According to PBEsol, In3AlP2As2 (Cm) (+2% biaxial strain in the (001) plane) has a lattice constant a of 14.02 Å, a lattice constant b of 4.247 Å, a lattice constant c of 7.094 Å, a density of 4.674 g/cm³, a mean distance to the nearest neighbour of 2.502 Å and a shortest distance from In to its first shell of neighbours of 2.547 Å.
According to PBE+D3, Ca1 Cd2 P2 (P-3m1) (at 6 GPa) has a calculated band gap of 1.26 eV. Experiment gives Ca1 Cd2 P2 (P-3m1) at ambient pressure a band gap of 1.58 eV (powder, photoluminescence).
At the LDA level, As1 I1 Pb1 Sr1 (Pmm2) (at 1.5 GPa) shows a volume of 40.2 Å³ per atom.
At the r²SCAN+rVV10 level, WReSe3Te (P3m1) shows an energy of formation of -0.27 eV per atom.
At the LDA level, InGaSe2 (P63mc) shows an energy of formation of -0.50 eV per atom.
According to PET-MAD-S 1.6 (machine-learned potential), ScInAl4N6 (Cm) has a lowest optical phonon at the zone centre (negative if imaginary) of 165.7 cm⁻¹.
According to r²SCAN+rVV10, Ge2BiGaS5 (P3m1) (at 6 GPa) has a volume of 19.1 Å³ per atom.
According to PBE, Cl3 P1 Sc2 (P4/mmm) has an energy of formation of -1.60 eV per atom.
According to rev-vdW-DF2, trigonal MnBi2Se4 has a volume of 26.2 Å³ per atom.
According to r2SCAN, Ga3B2P3Sb2 (R3m) (at 4 GPa) (remark: doubtful: the k-mesh, or the interpolation on it, may be too coarse) has a density of states within about 0.2 eV of the Fermi level of 0.103 states/eV per atom.
According to r2SCAN, Al1 Ga1 In1 Sb3 (P3m1) has a shear modulus (Hill average) of 29.02 GPa, a Young's modulus (Hill average) of 73.22 GPa, an elastic constant C11 of 94.34 GPa, an elastic constant C12 of 31.79 GPa and an elastic constant C13 of 26.37 GPa.
At the PBEsol level, CoPtPdNi (Pm) (-0.5% biaxial strain in the (001) plane) shows a lattice constant a of 5.294 Å, a lattice constant b of 2.646 Å, a lattice constant c of 7.723 Å, a density of 13.69 g/cm³, a mean distance to the nearest neighbour of 2.586 Å and a shortest distance from Ni to its first shell of neighbours of 2.575 Å.
According to LDA, 4H-SiC (P63mc) (+2% biaxial strain in the (11-20) plane) has a hole mass (harmonic mean over directions) of 0.671 m_e, an energy relative to the unstrained cell of 13.85 meV/atom and a mean in-plane stress, positive in tension of 10.52 GPa. Measurements on unstrained SiC (4H, P63mc) find a hole mass of 1 m_e (300 K).
According to PBEsol, N4 Nb1 Ti3 (R-3m) (+3% biaxial strain in the (0001) plane) has a density of states within about 0.4 eV of the Fermi level of 0.443 states/eV per atom, an energy relative to the unstrained cell of 27.24 meV/atom and a mean in-plane stress, positive in tension of 14.49 GPa.
At the PBE level, MnFePt (Fmm2) (on the lattice of MnFeNi) shows a density of states within about 0.4 eV of the Fermi level of 0.964 states/eV per atom and a largest spin moment on one atom of 1.635 μB.
At the PBEsol level, NiAl3 (P-6m2) shows a density of states within about 0.2 eV of the Fermi level of 0.406 states/eV per atom.
At the PET-OMAD-S (machine-learned potential) level, Al2 B1 In1 Sb4 (P3m1) (remark: without LO-TO splitting) shows a top optical phonon of 514 cm⁻¹.
According to PBEsol, inverse perovskite Ca3SnO has a volume of 21.8 Å³ per atom. When Ca3SnO (Pm-3m) is measured, the volume is 22.59 Å³/atom (diffraction).
At the PET-MAD-S 1.6 (machine-learned potential) level, Rh1 Ti1 (P-6m2) shows a volume of 15.0 Å³ per atom. Experiment gives Rh1 Ti1 (P4/mmm) a volume of 14.95 Å³/atom (diffraction).
At the PBEsol level, Ga2TeSe (R-3m) shows a volume of 22.2 Å³ per atom.
According to SevenNet-l3i5 (machine-learned potential), Hf1 Se8 Zr3 (Amm2) (remark: doubtful: it relaxed to a cell whose proportions differ from the given one's by over 8%) has a volume of 24.1 Å³ per atom.
According to PBEsol, a 2D form of In1 Se1 has a hole mass (harmonic mean over directions) of 3.773 m_e.
According to MACE-MPA-0 (machine-learned potential), rock-salt InN (Fm-3m) (+0.75% uniaxial strain along [001]) has a lowest optical phonon at the zone centre (negative if imaginary) of 176.5 cm⁻¹.
According to PBE+D3(BJ), Mo1 Re1 S1 Se3 (P3m1) (at 2 GPa) has a change in volume of -3.615 %.
According to PBEsol, hP12-WB2 has an elastic constant C33 of 714.4 GPa, an elastic constant C44 of 240.2 GPa, a Poisson's ratio (Hill average) of 0.221, a longitudinal speed of sound in a polycrystal of 7.179 km/s, a transverse speed of sound in a polycrystal of 4.299 km/s and an elastic Debye temperature of 679.4 K.
At the PBEsol level, Bi2 O6 Ru1 V1 (P4/mmm) (at 4 GPa) shows a volume of 11.6 Å³ per atom.
At the PBEsol level, Al1 As5 Ga4 (Imm2) (-2.25% uniaxial strain along [100]) shows a lattice constant a of 3.938 Å, a lattice constant b of 20.13 Å, a lattice constant c of 5.740 Å, a density of 4.967 g/cm³, a mean distance to the nearest neighbour of 2.447 Å and a shortest distance from Ga to its first shell of neighbours of 2.447 Å.
According to optB88-vdW, Br1 F1 Mg1 (P63/mmc) has a hole mass (harmonic mean over directions) of 1.713 m_e.
At the PET-OMat-S (machine-learned potential) level, Cd4 S1 Se1 Te2 (Pm) (-1.5% biaxial strain in the (001) plane) shows a volume of 31.6 Å³ per atom.
According to PBE, Nb1 Ru1 Se4 (P-6m2) (remark: doubtful: it includes the strain energy of another functional's geometry) has an energy of formation of -0.50 eV per atom.
At the MACE-MPA-0 (machine-learned potential) level, InSnTe2 (P4/mmm) (-1% biaxial strain in the (001) plane) (remark: without LO-TO splitting) shows a top optical phonon of 80 cm⁻¹.
According to PBEsol, NaY2FeO6 (R-3) (+3% uniaxial strain along [0001]) has a volume of 12.0 Å³ per atom.